MgPd3O6 (Cmmm), wavelength: 193; HSE06 with independent particles; absorption coefficient at 193 nm on HSE06's bands 93.18 per μm; electronic permittivity by independent particles on HSE06's bands 8.13
TaNbO5 (Cc), wavelength: 193; HSE06 with independent particles; absorption coefficient at 193 nm on HSE06's bands 88.11 per μm; electronic permittivity by independent particles on HSE06's bands 4.77; Abbe number on HSE06's bands 25.6
AgZnF5 (C2/c), wavelength: 193; HSE06 with independent particles; absorption coefficient at 193 nm on HSE06's bands 35.95 per μm; electronic permittivity by independent particles on HSE06's bands 3.11
ScNbO4 (I-4m2), wavelength: 193; HSE06 with independent particles; absorption coefficient at 193 nm on HSE06's bands 67.47 per μm; electronic permittivity by independent particles on HSE06's bands 4.16; Abbe number on HSE06's bands 25.2
TlPdF5 (P212121), wavelength: 193; HSE06 with independent particles; absorption coefficient at 193 nm on HSE06's bands 48.75 per μm; electronic permittivity by independent particles on HSE06's bands 3.67
Li2Ba3Te2F4 (I4/mmm), wavelength: 193; HSE06 with independent particles; absorption coefficient at 193 nm on HSE06's bands 97.24 per μm; electronic permittivity by independent particles on HSE06's bands 3.90; Abbe number on HSE06's bands 16.3
HgS (P3121), wavelength: 193; HSE06 with independent particles; absorption coefficient at 193 nm on HSE06's bands 107.78 per μm; electronic permittivity by independent particles on HSE06's bands 5.62; Abbe number on HSE06's bands 13.1 [expt.: electronic permittivity = 6.9 (in the basal plane, optical measurement below the gap)]
ZrOS (P213), wavelength: 193; HSE06 with independent particles; absorption coefficient at 193 nm on HSE06's bands 115.12 per μm; electronic permittivity by independent particles on HSE06's bands 6.31; Abbe number on HSE06's bands 18.7
ZnBeSiTe4 (I-4), wavelength: 193; HSE06 with independent particles; absorption coefficient at 193 nm on HSE06's bands 149.85 per μm; electronic permittivity by independent particles on HSE06's bands 7.63
ordered Mg0.5Hg0.5S (R-3m), wavelength: 193; HSE06 with independent particles; absorption coefficient at 193 nm on HSE06's bands 63.10 per μm; electronic permittivity by independent particles on HSE06's bands 5.11; Abbe number on HSE06's bands 12.7
CuScO2 (P2/c), wavelength: 193; HSE06 with independent particles; absorption coefficient at 193 nm on HSE06's bands 58.43 per μm; electronic permittivity by independent particles on HSE06's bands 4.35; Abbe number on HSE06's bands 18.4
Mn3NbO8 (P2), wavelength: 193; HSE06 with independent particles; absorption coefficient at 193 nm on HSE06's bands 111.35 per μm; electronic permittivity by independent particles on HSE06's bands 6.20
beta-TeO3, wavelength: 193; HSE06 with independent particles; absorption coefficient at 193 nm on HSE06's bands 38.65 per μm; electronic permittivity by independent particles on HSE06's bands 3.93; Abbe number on HSE06's bands 23.2
AgScO2 (P2/c), wavelength: 193; HSE06 with independent particles; absorption coefficient at 193 nm on HSE06's bands 60.82 per μm; electronic permittivity by independent particles on HSE06's bands 4.57; Abbe number on HSE06's bands 19.7
IrAlSi6 (R-3), wavelength: 193; HSE06 with independent particles; absorption coefficient at 193 nm on HSE06's bands 190.20 per μm; electronic permittivity by independent particles on HSE06's bands 18.93
NaTaO3 (R-3c), wavelength: 193; HSE06 with independent particles; absorption coefficient at 193 nm on HSE06's bands 59.29 per μm; electronic permittivity by independent particles on HSE06's bands 4.04; Abbe number on HSE06's bands 25.8